DFT results

C54 TiGe2 (Fddd) | r2SCAN meta-GGA | ΔEf -0.39 eV per atom
(101) Zr2ON2 surface (Fddd, orthorhombic) | r2SCAN meta-GGA | specific surface energy 1.17 J m-2
Li5Si2 (R-3m, rhombohedral) | r²SCAN+rVV10 | total magnetic moment per atom 0.00 Bohr magnetons per atom
In14Ni12RbCs (P-3m1, trigonal) | r²SCAN+rVV10 | K0 47 GPa
WErHoB6 (P6mm, hexagonal) | r²SCAN+rVV10 (remark: 4f moments left out) | total magnetic moment per atom 0.00 Bohr magnetons per atom
TiKON (P4/nmm, tetragonal), face: (0 0 1) | r²SCAN, with faces that a learned potential relaxed and DFT didn't | energy of formation of a 5 nm nanocrystal based on surface slabs optimised with an ML potential instead of DFT -2.032 eV per atom
SnZnCu2SeS3 (P1, triclinic) | r2SCAN meta-GGA | shear elastic modulus 31 GPa | modulus of elasticity in tension 81 GPa
AlFe3Ti2 (P63/mmc, hexagonal) | r2SCAN meta-GGA | K0 140 GPa
Be5Zn2Hg3Te10 (I-42d, tetragonal) | G0W0 from r²SCAN (with r²SCAN's spin-orbit coupling added) | theoretical smallest direct gap from G0W0 with spin-orbit coupling 2.09 eV | smallest vertical gap minus band gap by single-shot GW including spin-orbit effects 0.00 eV
Ir4Ga3Al (Im-3m), (211) surface | r2SCAN meta-GGA | specific surface energy 1.61 J m-2
Ti2Ge (P4/nmm, tetragonal) | r2SCAN meta-GGA | mean atomic volume 16.3 Å³/atom
(100) Dy2O3 surface (Pbcn, orthorhombic) | r2SCAN meta-GGA | specific surface energy 1.26 J m-2
PtMo2 (P-1, triclinic), without spin polarization | r2SCAN meta-GGA | ρ_calc 13.77 g/cm3 | cohesive energy 5.73 eV per atom | N(EF) 0.68 per eV per atom
PtNdSb (F-43m, cubic) | HSE06 hybrid DFT (remark: 4f levels left out) | theoretical band-gap energy 0.88 eV
quadruple perovskite Ti4Cu3SrO12 | r²SCAN+U | theoretical Eg^dir 2.00 eV
CrSe2 (P-3m1), (0001) surface, slab: large | the study of adsorption in BEEF-vdW (on RPBE's structures) | BEEF-vdW error estimate for E_ads(O) 0.05 eV | BEEF-vdW ensemble standard deviation of the OOH adsorption energy 0.18 eV | standard deviation of E_ads(O) − E_ads(OOH) over the BEEF-vdW ensemble 0.15 eV
Sr5O4 (P4/nmm, tetragonal) | r²SCAN+rVV10 | surface energy γ of the lowest-energy face in its most stable termination 0.20 J m-2
Fe4Sb2O9 (P321, trigonal) | r²SCAN+U | shear elastic modulus 24 GPa | modulus of elasticity in tension 60 GPa
double perovskite NbLuBa2O6 | DFT-LDA | K0 167 GPa
WNbO5 (Pnma, orthorhombic) | r²SCAN+U | largest atomic magnetic moment 0.35 μ_B | volume magnetization μ0M 0.00 T | lowest energy among non-FM spin configurations, referenced to FM -1 meV per magnetic atom
(02-21) Al2Zn9Ba8Si35 surface (R3, rhombohedral) | r2SCAN meta-GGA | specific surface energy 0.82 J m-2
AlPt5Sc2 (Pbam, orthorhombic) | r2SCAN meta-GGA | shear elastic modulus 43 GPa | modulus of elasticity in tension 120 GPa
BaNiO2 (Cmcm) | r²SCAN+rVV10 | mean atomic volume 15.7 Å³/atom [lab value: volume = 15.58 Å³/atom (diffraction)]
MoZrSe (P4/nmm, tetragonal) | r2SCAN meta-GGA | total magnetic moment per atom 0.00 Bohr magnetons per atom